DFT results

Compound	Space group	System	Method	Remark	Result	expt.
silver aluminium telluride (AgAlTe₂)	No. 31	+1.6% (100) biaxial strain	rev-vdW-DF2	-	atomic volume 32.3 Å^3/atom	unstrained AgAlTe2 (I-42d): volume = 29.31 Å³/atom (diffraction)
Cs₂Sn₂O₃	No. 166	-	GAM	-	directionally averaged hole effective mass (harmonic mean) 0.278 m_e; GH 15.30 GPa; Young's modulus (Voigt–Reuss–Hill average) 36.70 GPa; elastic stiffness coefficient c11 68.53 GPa; elastic stiffness coefficient c12 18.06 GPa	-
K₂PdS₂	No. 36	-	r²SCAN+D3(BJ)-ATM	doubtful: it includes the strain energy of another functional's geometry	ΔHf -1.12 eV/atom	-
TiGeO₄	No. 88	-	SevenNet-0 (machine-learned potential)	-	wavenumber of the lowest-lying optical phonon at the Brillouin zone centre (negative if imaginary) 89.23 cm^-1	-
VPb₂I₆	No. 12	-	DFT-LDA	without LO-TO splitting	highest Γ-point phonon frequency 207 cm^-1	-
Ca₂Rh₂Hg	No. 71	-	OFR2	-	theoretical VBM–CBM gap 0.00 eV	-
Mg₂Hg₂ZnTe₅	No. 160	-	HSE06 hybrid DFT	-	theoretical Eg^dir 1.101 eV	-
dicopper trioxide (Cu₂O₃)	No. 43	-	DFT-LDA	-	ΔHf -0.71 eV/atom	-
NbNi	P4/nmm	-	DFT (PBEsol)	-	N(E) within ~0.2 eV of EF 0.752 states/eV per atom; ⟨vF⟩ 3.413 10⁵ m/s; GH 48.71 GPa; Young's modulus (Voigt–Reuss–Hill average) 135.6 GPa; elastic stiffness coefficient c11 239.2 GPa; elastic stiffness coefficient c12 221.2 GPa	NbNi (amorphous): Young's modulus = 130 GPa
Ti₃NbCN₃	No. 160	-	optPBE-vdW	doubtful: it includes the strain energy of another functional's geometry	ΔHf -1.51 eV/atom	-
In₃GaPAs₃	No. 38	-	PET-OMat-S (machine-learned potential)	-	wavenumber of the lowest-lying optical phonon at the Brillouin zone centre (negative if imaginary) 36.16 cm^-1	-
Sc₂TeS	No. 160	-1% (112̄0) biaxial strain	r2SCAN meta-GGA	-	lattice parameter c 19.97 Å; crystallographic density Dx 4.972 g/cm3; average nearest-neighbor distance 2.652 Å; d_min(S–first shell) 2.543 Å; maximum first-shell S–neighbour separation r_max 2.621 Å; strain perpendicular to the (112̄0) plane 0.713 %	-
HfTiSe4	Pmn21	-	HSE06 hybrid DFT	-	directionally averaged hole effective mass (harmonic mean) 0.787 m_e	-
Zn₂Sn₂PAs₃	No. 5	-	MACE-MPA-0 (machine-learned potential)	-	ΔHf -0.20 eV/atom	-
TiAgAl₂	No. 99	-	DFT (PBEsol)	-	wavenumber of the lowest-lying optical phonon at the Brillouin zone centre (negative if imaginary) 115.4 cm^-1	-
FeCoNiPt	No. 47	-	WC	-	N(E) within ~0.4 eV of EF 0.865 states/eV per atom; spin polarization near the Fermi level -31.38 %; largest on-site spin moment 2.852 μB	-
Cd₂Zn₃SSe₄	No. 8	-	DFT (PBEsol)	doubtful	mean high-frequency relative permittivity 7.404; mean long-wavelength refractive index 2.721	-
CaHN	No. 107	-	PBE0	-	theoretical VBM–CBM gap 4.19 eV	-
SrCrF₆	No. 149	-	DFT (PBEsol)	-	wavenumber of the lowest-lying optical phonon at the Brillouin zone centre (negative if imaginary) 12.83 cm^-1	-
MgZnTiSnO6	R3	-	r2SCAN meta-GGA	-	ΔHf -2.46 eV/atom	-
CaMg₂Al₂Se₆	No. 1	-	DFT (PBEsol)	-	theoretical VBM–CBM gap 1.91 eV	-
In₅AsSb₄	No. 8	-	PET-MAD-S 1.6+D3(BJ) (machine-learned potential)	-	atomic volume 33.0 Å^3/atom	-
Ti3Pt3PbSi2	Imm2	-	DFT (PBEsol)	-	theoretical Eg^dir 1.021 eV	-
Ga2Al3N3As2	Imm2	-	DFT (PBEsol)	without LO-TO splitting	highest Γ-point phonon frequency 625 cm^-1	-
In₂Al₂PAs₃	No. 115	-1% (110) biaxial strain	PBEsol+D4	without LO-TO splitting	highest Γ-point phonon frequency 373 cm^-1	-
Cs2AlH5	P4/mmm	-	r2SCAN meta-GGA	-	ΔHf -0.32 eV/atom	-
Li₂Zn₂AsP	No. 8	-	MACE-MPA-0+D3(BJ) (machine-learned potential)	-	GH 31.81 GPa; Young's modulus (Voigt–Reuss–Hill average) 83.49 GPa; maximum zone-centre phonon frequency ω_max of the modelled cell 352.8 cm^-1; alloy formation enthalpy from the P63mc parent compounds LiZnAs and LiZnP 2.307 meV atom⁻¹; Poisson's ratio (Voigt–Reuss–Hill average) 0.312; longitudinal sound velocity vl (polycrystalline) 5.097 km/s	-
Ga₂SeTe₂	No. 44	-	DFT-LDA	doubtful	directionally averaged hole effective mass (harmonic mean) 0.255 m_e	-
Au₃Cu₅	No. 65	at 6 gigapascals	EAM (force field)	-	atomic volume 13.2 Å^3/atom	-
Mg3ZnS2Te2	C2	-	PBEsol+D3(BJ)+U	doubtful: it includes the strain energy of another functional's geometry	alloy formation enthalpy from the I4̄2d parent compounds Mg₂STe and Zn₂STe 9.226 meV atom⁻¹	-
YAlGe	No. 187	-	DFT-LDA	-	N(E) within ~0.2 eV of EF 0.162 states/eV per atom; ⟨vF⟩ 4.485 10⁵ m/s	-
ScHf₃N₂S₂	No. 156	-	BEEF-vdW	-	ΔHf -1.60 eV/atom	-